Computed values

monoclinic H2CdO2, +2% equibiaxial strain in (001) by DFT (PBEsol) -> volume 9.9 Å³ per atom [observed: unstrained H2CdO2 (Cm): volume 9.85 Å³/atom (diffraction)]
BaMnGa2Ge (P4/mmm), +2.4% equibiaxial strain in (100) by N12 -> volume 20.9 Å³ per atom
LuMoO4F (P-1) by HSE06 hybrid DFT -> volume 15.9 Å³ per atom
AgInSeTe (Cc) by r2SCAN meta-GGA -> volume 31.0 Å³ per atom
KNaHfF6 (P312) by WC -> volume 18.1 Å³ per atom
Ti6HfAl (P-6m2), -0.5% equibiaxial strain in (0001) by mBEEF -> volume 17.3 Å³ per atom
RbAuSe (Cmcm) by DFT (PBEsol) -> volume 31.9 Å³ per atom [observed: volume 31.76 Å³/atom (diffraction)]
Cu2ZnGeS2Se2 (Fmm2) by optB88-vdW -> volume 21.2 Å³ per atom